According to PBEsol, Sr2TeSeV4O16 (C2/m) (+1% uniaxial strain along [100]) has a V/N of 15 Å³/atom.

At the r²SCAN level, YInS3 (Cmc21) shows a calculated energy gap of 2.3 eV.

According to PBEsol, KLaSn2O6 (I-42m) (+2% biaxial strain in the (001) plane) has a V/N of 14 Å³/atom.

According to r²SCAN, AgGaTe2 (silver gallium telluride) (I-42d, #122) (+0.5% axial strain in the [110] direction) has a V/N of 31 Å³/atom. In experiments on unstrained AgGaTe2 (I-42d), the volume is 29.51 Å³/atom (diffraction).

According to vdW-DF3-opt2, intermetallic Sc2TiCu (P4/mmm, #123) (-1.5% axial strain in the [001] direction) has an average DOS within approximately ±0.2 eV of the Fermi level of 1.138 states/eV per atom, a mean Fermi speed of 2.494 10⁵ m/s, an E(ε) − E(0) of 0.696 meV per atom and a uniaxial stress (+ tensile, − compressive) of -0.804 GPa.

According to r²SCAN, Li2InGaSe2Te2 (Aem2, #39) has a V/N of 28 Å³/atom.

At the r²SCAN level, intermetallic Pd6AuCu2Sn3 (Pmmm, #47) (ε_biax = -1.5% in the (010) plane) shows a lattice constant a of 3.813 Å, a b-axis lattice constant of 4.134 Å, a cell parameter along the c axis of 11.96 Å, a density ρ of 11.62 g/cm3, an avg. NN distance rNN of 2.734 Å and a minimum first-shell distance around Cu of 2.705 Å.

According to r²SCAN, Sr2MnNbO6 (strontium manganese niobium oxide) (Fm-3m, #225) has an average DOS within approximately ±0.2 eV of the Fermi level of 0.166 states/eV per atom, a spin polarisation near the Fermi level of 100 % and a largest local spin magnetic moment μ_spin of 3.703 μ_B.

At the r²SCAN level, Mg2Ti2Ir2InAl (P-4m2, #115) (ε_biax = +0.5% in the (001) plane) shows a calculated Eg (direct) of 1.136 eV.

At the DD-r2SCANH level, AlAu3O6 (aluminum gold oxide) (C2/m, #12) (+1% axial strain in the [010] direction) shows a calculated Eg (direct) of 2.627 eV.

According to r2SCAN+D3(BJ), TiMo3SSe7 (Pm) has an average DOS within approximately ±0.4 eV of the Fermi level of 0.350 states/eV per atom.

At the HSE06 level, Sr2FeAsO6 (I4/m, #87) (AFM stacking of FM (001) layers) shows a strong-absorption onset (α = 10 μm⁻¹) of 4.245 eV, a spectral reflectance at 589 nm of 15.49 %, a real part of the complex refractive index at 589 nm of 2.298, an imaginary part of the refractive index at 589 nm of 0.000, a real part of the complex refractive index at 193 nm of 1.655 and an imaginary part of the refractive index at 193 nm of 1.161.